First-principles data

| compound | symmetry | case | method | volume [A^3/atom] | measured |
|---|---|---|---|---|---|
| Cu10SnGe | C2/m | at 6 GPa | SG4 | 12.0 | - |
| HfZrS2Se2 | P1 | - | rVV10 | 24.4 | - |
| Co2B | C2/m | - | SevenNet-0 (machine-learned potential) | 8.7 | Co2B (I4/mcm): volume 8.85 Å³/atom (diffraction) |
| CaAu2Al | R-3m | - | PET-OMAD-S (machine-learned potential) | 20.9 | - |